First-principles data

r²SCAN predicts that the (011) surface of AcIr2Si2 in P21/c has a work function φ of 2.91 eV.
r²SCAN gives the (3 1 1) face of Sc2CoRu in No. 225 a work function φ of 3.45 eV.
r2SCAN+rVV10 predicts that RbLi4AsI2 in No. 123 has a compression modulus of 22 GPa.
PBEsol predicts that the (1 0 0) face of Ti2RuAl in No. 51 has a work function φ of 4.28 eV.
r2SCAN+rVV10 predicts that Si2O3 in R32 has a ΔE_f of -2.60 eV/atom.
HSE06 predicts that BaCd2BeO4 in I-42m has a ΔE_f of -1.79 eV/atom.
r2SCAN+rVV10 gives GaAlO3 in Pna21 a shear elastic modulus of 93 GPa and a Young's modulus E of 244 GPa.
HSE06, on the structure from r2SCAN+U+rVV10, of the electrons alone, at long wavelengths gives cupric selenate (CuSeO4) in No. 2 a refractive index (RI) of 1.861 and a linear birefringence of 0.160.
r²SCAN gives Al3W4N8 in No. 194 a volume of 9.6 Å^3/atom.
LDA predicts that the (112) surface of PtSbAs in Pnma has a work function φ of 4.92 eV.
HSE06 predicts that CaSnN2 in No. 166 has a theoretical bandgap energy of 2.84 eV. Experimentally, CaSnN2 (R-3m) has a band gap of 2.3 eV (UV-vis diffuse reflectance).
r²SCAN gives LiAg3Ta4O12 in No. 6 a magnetic moment of 0.00 μB/atom.